Calculated properties

Within DFT-LDA, AlB2-type HfB2 (P6/mmm) (at 10 GPa) is found to have a bulk modulus of 317 GPa. In experiments on HfB2 (P6/mmm), the bulk modulus is 282 GPa (powder, radial X-ray diffraction under pressure).
NiAl5 (P4/mmm) was studied in DFT (PBEsol), where its bulk modulus equals 100 GPa.